With r2SCAN, we obtain for KMnF3 (Pnma) (remark: not the ground state) a calculated maximum bandgap in the neighbourhood of the Fermi energy of 2.154 eV and a calculated ε(lowest unoccupied) − ε(highest occupied) of 2.154 eV.

With HSE06, we obtain for Se substituting for O (3-fold site) in RbH3O2 (Cc) (1 in 12) a calculated maximum bandgap in the neighbourhood of the Fermi energy of 3.713 eV and a calculated ε(lowest unoccupied) − ε(highest occupied) of 3.713 eV.

Calculations on a neutral Ca interstitial in Ca2VMnO7 (Cm) (33-atom cell) with PBEsol (remark: doubtful) yield a calculated maximum bandgap in the neighbourhood of the Fermi energy of 0.857 eV.

Calculations on a neutral W vacancy (site 2 of 2) in Mn3WO6 (R-3) (40-atom cell) with HSE06 (remark: not the ground state) yield a calculated maximum bandgap in the neighbourhood of the Fermi energy of 1.185 eV, a calculated ε(lowest unoccupied) − ε(highest occupied) of 1.185 eV, a total spin moment per cell of 54 Bohr magnetons and a largest on-site spin moment of 4.269 Bohr magnetons.

Calculations on a two-dimensional structure of TiHfS2Se2 with HSE12s yield a calculated maximum bandgap in the neighbourhood of the Fermi energy of 0.956 eV and a calculated ε(lowest unoccupied) − ε(highest occupied) of 0.956 eV.

With HSE06, we obtain for HgCa2I4 (R-3m) a calculated maximum bandgap in the neighbourhood of the Fermi energy of 3.874 eV and a calculated ε(lowest unoccupied) − ε(highest occupied) of 3.874 eV.

With HSEsol+SOC, we obtain for a neutral Se vacancy (site 6 of 6) in a sheet of Pt3SnS2Se6 (36-atom simulation cell) a calculated maximum bandgap in the neighbourhood of the Fermi energy of 0.932 eV and a calculated ε(lowest unoccupied) − ε(highest occupied) of 0.932 eV.

With HSE06, we obtain for Zn3Mg2S5 (Imm2) a calculated maximum bandgap in the neighbourhood of the Fermi energy of 3.640 eV and a calculated ε(lowest unoccupied) − ε(highest occupied) of 3.640 eV.

With PBEsol, we obtain for GeSi6 (R-3m) a calculated maximum bandgap in the neighbourhood of the Fermi energy of 0.417 eV and a calculated ε(lowest unoccupied) − ε(highest occupied) of 0.417 eV.

Experiment gives Cd0.75Hg0.25Te (alloy, F-43m) an optical gap of 1.03 eV (film, electrodeposited, annealed at 300 C, optical absorption). With TASK, we obtain for HgCd3Te4 (P3m1) a calculated maximum bandgap in the neighbourhood of the Fermi energy of 0.970 eV and a calculated ε(lowest unoccupied) − ε(highest occupied) of 0.970 eV.

With HSE06, we obtain for a neutral Be vacancy in Hg3BeTe4 (P-43m) (32-atom simulation cell) a calculated maximum bandgap in the neighbourhood of the Fermi energy of 0.909 eV and a calculated ε(lowest unoccupied) − ε(highest occupied) of 0.000 eV.

With DD-r2SCANH, we obtain for Se at the O position (5-fold site) in ZrMg6O8 (Fm-3m) (1 out of 32) a calculated maximum bandgap in the neighbourhood of the Fermi energy of 6.260 eV and a calculated ε(lowest unoccupied) − ε(highest occupied) of 6.260 eV.

With r2SCAN, we obtain for Cd3Pb4S7 (Cm) a calculated maximum bandgap in the neighbourhood of the Fermi energy of 0.988 eV and a calculated ε(lowest unoccupied) − ε(highest occupied) of 0.988 eV.

Calculations on Bi2ScLaO6 (R3) with HSE06 yield a calculated maximum bandgap in the neighbourhood of the Fermi energy of 4.283 eV and a calculated ε(lowest unoccupied) − ε(highest occupied) of 4.283 eV.

With HSE06+D3(BJ), we obtain for Se substituting for I (next to 1 Li and 2 Sc) in LiScI4 (C2/m) (1 in 24) a calculated maximum bandgap in the neighbourhood of the Fermi energy of 2.390 eV.

Measurements on undoped SrTiO3 (I4/mcm) find a band gap of 3.2 eV (single crystal, 4.2 K, spectroscopic ellipsometry). Calculations on Pt at the Ti position in tetragonal strontium titanate (1 out of 8) with HSE06 yield a calculated maximum bandgap in the neighbourhood of the Fermi energy of 3.306 eV and a calculated ε(lowest unoccupied) − ε(highest occupied) of 3.306 eV.

Calculations on a neutral As vacancy in GaIn5P4As2 (P-4m2) (24-atom simulation cell) with r2SCAN+SOC yield a calculated maximum bandgap in the neighbourhood of the Fermi energy of 0.455 eV and a calculated ε(lowest unoccupied) − ε(highest occupied) of 0.000 eV.

Calculations on a neutral N vacancy (next to 1 Ge, 2 Si and 1 Zr) in ZrGe2Si3N8 (Imm2) (28-atom simulation cell) with optPBE-vdW yield a calculated maximum bandgap in the neighbourhood of the Fermi energy of 0.606 eV and a calculated ε(lowest unoccupied) − ε(highest occupied) of 0.000 eV.

Measurements on GaN (phase not stated) find a band gap of 3.4 eV (direct, approximate). Calculations on B1 gallium nitride with HSE06 yield a calculated maximum bandgap in the neighbourhood of the Fermi energy of 1.938 eV and a calculated ε(lowest unoccupied) − ε(highest occupied) of 1.938 eV.

With B1WC, we obtain for PbY15Ca8O32 (R-3m) a calculated maximum bandgap in the neighbourhood of the Fermi energy of 2.647 eV, a calculated ε(lowest unoccupied) − ε(highest occupied) of 1.224 eV and a largest on-site spin moment of 0.251 Bohr magnetons.

With HISS, we obtain for P at the Se position (site 2 of 3) in In4S3Se3 (Cm) (1 out of 9) (remark: doubtful) a calculated maximum bandgap in the neighbourhood of the Fermi energy of 1.617 eV.

With HSE06, we obtain for vanadium at the Mo position in MoMgF6 (P-31c) (1 out of 6) (remark: doubtful) a calculated maximum bandgap in the neighbourhood of the Fermi energy of 1.738 eV.

With HISS, we obtain for P at the N position (next to 1 Al, 2 Ga and 1 Sc) in AlGa2ScN4 (Amm2) (1 out of 16) a calculated maximum bandgap in the neighbourhood of the Fermi energy of 3.610 eV and a calculated ε(lowest unoccupied) − ε(highest occupied) of 3.610 eV.

In the lab, undoped Cu2ZnSnSe4 (tetragonal (kesterite or stannite), I-4) shows a band gap of 0.93 eV (300 K, spectroscopic ellipsometry). With r2SCAN, we obtain for Mo substituting for Sn in kesterite Cu2ZnSnSe4 (I-4) (1 in 4) a calculated maximum bandgap in the neighbourhood of the Fermi energy of 0.304 eV and a calculated ε(lowest unoccupied) − ε(highest occupied) of 0.304 eV.